Computed values

Within GGA-PBEsol, RuPt<sub>3</sub> (Imm2) is found to have a ΔH<sub>f</sub> of 0.1 eV/atom.
Within RPBE+D3, InAlO<sub>3</sub> (R32) is found to have a ΔH<sub>f</sub> of -2.1 eV/atom.
ordered Ta<sub>0.5</sub>Nb<sub>0.5</sub>N (Imm2) was studied in r²SCAN (remark: doubtful: it includes the strain energy of another functional's geometry), where its ΔH<sub>f</sub> equals -1.3 eV/atom.
Within LDA, spinel CdAl2O4 (Fd-3m) is found to have a ΔH<sub>f</sub> of -3.0 eV/atom. Experiment gives it a formation enthalpy of -1917 kJ/mol, or -2.838 eV/atom (298 K, Kubaschewski's thermochemical tables).
Within GGA-PBE, Mo<sub>2</sub>N (R-3m) (remark: doubtful: it includes the strain energy of another functional's geometry) is found to have a ΔH<sub>f</sub> of -0.2 eV/atom. Experimentally, Mo2N (phase not stated) has a formation enthalpy of -19.5 kcal/mol (298.15 K, combustion calorimetry).
Within MACE-MPA-0 (machine-learned potential), SrSnS<sub>3</sub> (Pnma) is found to have a ΔH<sub>f</sub> of -1.1 eV/atom.
Na<sub>4</sub>MgTe<sub>2</sub>Cl<sub>2</sub> (I4/mmm) was studied in LDA (remark: doubtful: it includes the strain energy of another functional's geometry), where its ΔH<sub>f</sub> equals -1.2 eV/atom.
Within GGA-PBEsol, ordered Hf<sub>0.5</sub>Zr<sub>0.5</sub>SnS<sub>4</sub> (C222) is found to have a ΔH<sub>f</sub> of -0.8 eV/atom.
Fe<sub>2</sub>CoPd (Pmma) was studied in PET-OMat-S (machine-learned potential), where its ΔH<sub>f</sub> equals 0.0 eV/atom.
ordered ZnS<sub>0.6</sub>Se<sub>0.4</sub> (R3m) was studied in PBE+D3 (remark: doubtful: it includes the strain energy of another functional's geometry), where its ΔH<sub>f</sub> equals -0.7 eV/atom.
Within GGA-PBEsol, FeW<sub>7</sub>Ni<sub>2</sub> (Amm2) is found to have a ΔH<sub>f</sub> of 0.1 eV/atom.
Within LDA, 3R-NbS<sub>2</sub> (remark: doubtful: it includes the strain energy of another functional's geometry) is found to have a ΔH<sub>f</sub> of -1.2 eV/atom. In the lab, NbS2 (phase not stated) shows a formation enthalpy of -356 kJ/mol, or -1.23 eV/atom (298.15 K).
HfSiO4 (Fmmm) was studied in r²SCAN (remark: doubtful: it includes the strain energy of another functional's geometry), where its ΔH<sub>f</sub> equals -3.2 eV/atom. Experiment gives HfSiO4 (I41/amd) a formation enthalpy of -2050 kJ/mol (powder, 298 K, drop solution calorimetry).
TaCr2 (P63/mmc) was studied in r²SCAN, where its ΔH<sub>f</sub> equals 0.1 eV/atom. In experiments on TaCr2 (phase not stated), the formation enthalpy is -27 kJ/mol.
Within GGA-PBE, ordered KCl<sub>0.5</sub>Br<sub>0.5</sub> (R-3m) (remark: doubtful: it includes the strain energy of another functional's geometry) is found to have a ΔH<sub>f</sub> of -1.9 eV/atom.
Within GGA-PBE, LaFe<sub>2</sub>Si<sub>2</sub> (I4/mmm) is found to have a ΔH<sub>f</sub> of -0.6 eV/atom.
ScTaRuFe (P4mm) was studied in GGA-PBEsol, where its ΔH<sub>f</sub> equals -0.4 eV/atom.
Pt<sub>4</sub>InSb (C2/m) was studied in RPBE (remark: doubtful: it includes the strain energy of another functional's geometry), where its ΔH<sub>f</sub> equals -0.2 eV/atom.
A nanosheet of VSnS<sub>4</sub> (P2/m) (1L nanosheet) was studied in LDA (remark: doubtful: it includes the strain energy of another functional's geometry), where its ΔH<sub>f</sub> equals -0.7 eV/atom.
Within MACE-MPA-0 (machine-learned potential), ordered Sn<sub>0.75</sub>Ge<sub>0.25</sub> (I-42d) is found to have a ΔH<sub>f</sub> of 0.1 eV/atom.
Within LDA, MoSSe (Cm) (remark: doubtful: it includes the strain energy of another functional's geometry) is found to have a ΔH<sub>f</sub> of -0.9 eV/atom.
A15 Nb<sub>3</sub>Al (Pm-3n) was studied in SevenNet-0 (machine-learned potential), where its ΔH<sub>f</sub> equals -0.2 eV/atom. In experiments on it, the formation enthalpy is -77 kJ/mol (powder, 298 K, Knudsen effusion vapour pressure).
Within r²SCAN, HfPtSi<sub>2</sub> (Pmn2<sub>1</sub>) (remark: doubtful: it includes the strain energy of another functional's geometry) is found to have a ΔH<sub>f</sub> of -0.6 eV/atom.
PdSeS (Pca21) was studied in LDA (remark: doubtful: it includes the strain energy of another functional's geometry), where its ΔH<sub>f</sub> equals -0.3 eV/atom.
Ga2Al3P2As3 (Imm2) was studied in r²SCAN (remark: doubtful: it includes the strain energy of another functional's geometry), where its ΔH<sub>f</sub> equals -0.6 eV/atom.
Within GGA-PBE, ordered KSnAs<sub>0.5</sub>Sb<sub>0.5</sub> (P3m1) is found to have a ΔH<sub>f</sub> of -0.4 eV/atom.
Within GGA-PBEsol, HfSnO<sub>4</sub> (Pmn2<sub>1</sub>) is found to have a ΔH<sub>f</sub> of -2.6 eV/atom.
Within revPBE, Y<sub>3</sub>In<sub>3</sub>Ga<sub>2</sub>N<sub>8</sub> (Cm) (remark: doubtful: it includes the strain energy of another functional's geometry) is found to have a ΔH<sub>f</sub> of -0.3 eV/atom.
In<sub>2</sub>ScAlAs<sub>4</sub> (P3m1) was studied in PET-MAD-S 1.6 (machine-learned potential), where its ΔH<sub>f</sub> equals -0.6 eV/atom.
Within MACE-MPA-0 (machine-learned potential), Fe<sub>3</sub>PtNi<sub>2</sub> (C2/m) is found to have a ΔH<sub>f</sub> of -0.1 eV/atom.
TiO<sub>2</sub>-II was studied in SevenNet-0 (machine-learned potential), where its ΔH<sub>f</sub> equals -3.1 eV/atom. Experimentally, TiO2 (phase not stated) has a formation enthalpy of -944.7 kJ/mol (298 K).
WC-type MoN was studied in PW91 (remark: doubtful: it includes the strain energy of another functional's geometry), where its ΔH<sub>f</sub> equals -0.4 eV/atom. In experiments on MoN (phase not stated), the formation enthalpy is -17 kcal/mol.